According to optB88-vdW, N6 Ta1 W5 (Pm) ((001) biaxial strain, ε = +1.6%) has an average DOS within approximately ±0.4 eV of the Fermi level of 0.472 states/eV per atom.
According to MACE-MPA-0+D3(BJ) (machine-learned potential), LaScAl2O6 (P4/mmm) has a volume of 10.2 Å³/atom.
In the lab, BN (F-43m) shows a volume of 5.91 Å³/atom (diffraction). At the DFT-LDA level, r-BN (R3m) shows a volume of 8.6 Å³/atom.
According to DFT (PBE), SrPbHf2O6 (I4mm) has a density ρ of 8.640 g/cc, an average nearest-neighbor distance ⟨d_NN⟩ of 2.172 Å, a lattice parameter a of 5.858 Å, a lattice parameter c of 8.376 Å and an average of the 5 shortest interatomic distances from the Hf site of 2.066 Å.
At the DFT (r2SCAN) level, ordered Sn₀.₅Ge₀.₅O₂ (Pnc2) ((001) biaxial strain, ε = +1.5%) shows a volume of 10.7 Å³/atom.
At the MACE-MPA-0 (machine-learned potential) level, Ge1 Hf1 O4 (P-4m2) (remark: without LO-TO splitting) shows a top zone-centre optical mode of 708 1/cm.
According to DFT (PBEsol), Au1 Hg1 (P6₃/mmc) has a c44 of 24.44 GPa.
When CdS (F-43m) is measured, the highest zone-centre phonon is 246 cm⁻¹ (film, 4.1 nm, 100 K, in situ resonant Raman). According to DFT (PBE), hexagonal CdS (remark: without LO-TO splitting) has a top zone-centre optical mode of 280 1/cm.
According to DFT (PBEsol), Ag1 Mg1 (R-3m) ((0001) biaxial strain, ε = -4.5%) has an average DOS within approximately ±0.2 eV of the Fermi level of 0.311 states/eV per atom, a ΔE vs. the undeformed cell of 37.43 meV/atom and a mean in-plane stress σ_∥ (positive = tensile) of -7.996 GPa.
At the DFT (PBE) level, Co2 Pd1 Pt1 (P4mm) (-3.6% (110) biaxial strain, out-of-plane dimension fixed) shows a magnetization M of 1.09 μB/atom.
Experiment gives unstrained Si (orthorhombic o-Si24 (CAS zeolite type), Cmcm) a band gap of 1.3 eV (quasidirect, approximate). According to DFT (PBE), open-framework Si (Si24) (Cmcm) (-1.5% biaxial strain in the (001) plane) has a calculated E_gap of 0.45 eV.
At the PET-OMat-S (machine-learned potential) level, ordered Sc₀.₇₅Al₀.₂₅N (R-3m) shows a formation energy per atom of -1.74 eV per atom.
Experimentally, LaP (Fm-3m) has a volume of 27.34 Å³/atom (diffraction). At the PET-OMAD-S (machine-learned potential) level, rock-salt LaP (Fm-3m) shows a volume of 26.9 Å³/atom.
At the rVV10 level, Cd1 Sb4 Te7 (P-3m1) (remark: without LO-TO splitting) shows a top zone-centre optical mode of 155 1/cm.
Experiment gives S3 Sb2 (Pnma) a volume of 24.16 Å³/atom (diffraction). At the rev-vdW-DF2 level, S3 Sb2 (C2/m) shows a volume of 24.7 Å³/atom.
At the DFT (r2SCAN) level, Ba2SrTi3O9 (P4/mmm) (+0.5% uniaxial strain along [001]) shows a ΔE vs. the undeformed cell of 0.258 meV/atom and a σ (uniaxial, tension positive) of 1.315 GPa.
At the optB88-vdW level, chalcopyrite-type ZnGeP₂ (ε_[001] = +0.5%, uniaxial) shows an electron effective mass of 0.08 m_0.
At the PET-OMat-S (machine-learned potential) level, MnP-type NiGe shows a formation energy per atom of -0.29 eV per atom.
According to DFT (PBE), Al1 Br12 Cs4 Nb1 (R-3m) has a formation energy per atom of -1.48 eV per atom.
According to RPBE, Ni1 Pt1 Si2 (Pmc2₁) ((001) biaxial strain, ε = -0.75%) (remark: doubtful: it includes the strain energy of another functional's geometry) has a ΔE vs. the undeformed cell of 3.388 meV/atom.
According to DFT (PBE), ordered Hf₀.₇₅Zr₀.₂₅N (Cmmm) (+1.5% uniaxial deformation along [001], cell otherwise fixed) has an average nearest-neighbor distance ⟨d_NN⟩ of 2.263 Å, a minimum first-shell distance around Zr of 2.309 Å and a d_max from Zr to its first coordination shell of 2.327 Å.
At the DFT (r2SCAN) level, Al1 As1 Bi1 P1 (P3m1) shows a density ρ of 5.129 g/cc, an average nearest-neighbor distance ⟨d_NN⟩ of 2.547 Å, a lattice parameter a of 3.997 Å, a lattice parameter c of 24.00 Å and an average of the 4 shortest interatomic distances from the Bi site of 2.881 Å.
According to DFT (PBEsol), Be2 C2 Ta1 V1 (P-6m2) ((10-10) biaxial strain, ε = +0.75%) has an average DOS within approximately ±0.2 eV of the Fermi level of 0.480 states/eV per atom, a ΔE vs. the undeformed cell of 1.264 meV/atom and a mean in-plane stress σ_∥ (positive = tensile) of 3.747 GPa.
Experiment gives LiCrS2 (phase not stated) an ordered moment of 2.26 μB (for Cr, 4.2 K). At the DFT (PBE) level, LiCrS2 (C2/m) shows a m_h* (harmonic average over directions) of 1.645 m_0 and a largest local magnetic moment (spin contribution) of 2.625 μB.
At the MACE-MPA-0+D3(BJ) (machine-learned potential) level, Pt1 S4 Zr1 (P-3m1) shows a volume of 19.9 Å³/atom.
At the r2SCAN+rVV10 level, HfNbSe4 (P2/m) (at 1 GPa) shows an average DOS within approximately ±0.2 eV of the Fermi level of 0.399 states/eV per atom.
When unstrained HfO2 (phase not stated) is measured, the electronic permittivity is 4 (from refractive index squared). At the DFT (PBE) level, rutile HfO2 (P42/mnm) (+1.2% uniaxial strain along [100]) shows an average ε_∞ of 4.698.
According to PW91, Al1 Au1 Cu1 Ni1 (F-43m) has an average DOS within approximately ±0.2 eV of the Fermi level of 0.442 states/eV per atom and a mean carrier speed at the Fermi energy of 7.817 10⁵ m/s.
According to DFT (PBEsol), N2 O1 Si1 Ti1 (Cc) (ε_[001] = +1%, uniaxial) has a softest optical mode frequency at q = 0 (negative if unstable) of 137.8 1/cm.
At the GFN1-xTB (tight binding) level, ordered Ga₁.₅Al₀.₅O₃ (Cm) ((001) biaxial strain, ε = +2%) shows a volume of 11.4 Å³/atom.
According to DFT (PBEsol), In2AlGaO6 (R3) (at 6 GPa) has a m_h* (harmonic average over directions) of 1.652 m_0.
In the lab, NaF (Fm-3m) shows a band gap of 11.5 eV (approximate value). At the HSE06@PBE level, rock-salt NaF shows a calculated E_g^dir of 8.738 eV.